Compound & Space group & Case & expt. & Method & Remark & Cell volume per atom [Å³ per atom] \\
\hline
Zn$_3$PBi & #25 & - & - & MACE-MPA-0 (machine-learned potential) & - & 22.7 \\
Pb2HfRuO6 & Fm-3m & - & - & MACE-MPA-0 (machine-learned potential) & - & 13.6 \\
ordered AgMg$_{0.5}$Hg$_{0.5}$AsS$_3$ & #1 & - & - & PET-OMat-S (machine-learned potential) & - & 23.1 \\
ZrSi$_3$Ge$_4$ & #156 & - & - & SevenNet-0 (machine-learned potential) & - & 23.0 \\
CdAl4O7 & C2/c & +1.2% uniaxial strain along [100] & - & DFT-r2SCAN & - & 12.2 \\
Ga2AlAs3 & P3m1 & +1.2% biaxial strain in the (0001) plane & - & PET-MAD-S 1.6 (machine-learned potential) & - & 23.3 \\
ordered Ge$_{0.25}$Si$_{0.75}$O$_2$ & #143 & - & - & DFT-PBE & - & 16.5 \\
cubic perovskite BaZrO$_3$ & - & -0.75% equibiaxial strain in (001) & unstrained BaZrO3 (Pm-3m): volume = 14.73 Å³/atom (diffraction) & DFT-PBE & - & 15.0 \\
TiPt3Si3Ge & Pm & - & - & SevenNet-0 (machine-learned potential) & doubtful: it relaxed to a cell whose proportions differ from the given one's by over 8% & 15.9 \\
GaAlSe$_3$ & #155 & - & - & MACE-MPA-0+D3(BJ) (machine-learned potential) & - & 20.7 \\
B$_3$SbAs$_2$ & #44 & - & - & DFT-PBEsol & - & 15.0 \\
tetradymite-type Sb$_2$SeTe$_2$ & #166 & - & volume = 30.32 Å³/atom (302 K, diffraction) & MACE-MPA-0+D3(BJ) (machine-learned potential) & - & 29.8 \\
ZrSi$_7$C$_8$ & #156 & - & - & GFN1-xTB (tight binding) & - & 12.0 \\
WNb & #221 & - & - & DFT (LDA) & - & 16.2 \\
ordered Hf$_{0.25}$Ti$_{0.25}$Zr$_{0.5}$S$_2$ & #21 & - & - & DFT-PBE & - & 23.3 \\
ordered Ga$_{0.5}$Al$_{0.5}$N & #156 & - & - & DFT (LDA) & - & 10.7 \\
InGa2N3 & P3m1 & +1% biaxial strain in the (0001) plane & - & DFT-PBEsol & - & 12.9 \\
CsCl-type AuLi & - & - & - & DFT-PBE & - & 15.5 \\
MgS & #186 & under uniaxial strain of -0.5% in the [1$\bar{1}$00] direction & unstrained MgS (Fm-3m): volume = 17.61 Å³/atom (diffraction) & DFT-PBE & - & 23.0 \\
ZrTiO4 & P-4m2 & at 4 GPa & - & SevenNet-0 (machine-learned potential) & - & 10.6 \\
HT-lithium cobalt dioxide & - & +2% biaxial strain in the (0001) plane & unstrained LiCoO2 (R-3m): volume = 8.06 Å³/atom (diffraction) & MACE-MPA-0 (machine-learned potential) & - & 8.7 \\
alpha-quartz SiO$_2$ & #152 & - & volume = 12.58 Å³/atom (diffraction) & non-SCC DFTB (tight binding) & - & 12.3 \\
trigonal C1 N2 Nb2 W1 & P3m1, No. 156 & - & - & DFT-PBE & - & 10.8 \\
quartz-type GeO$_2$ & - & - & volume = 13.53 Å³/atom (diffraction) & MACE-MPA-0 (machine-learned potential) & - & 14.4 \\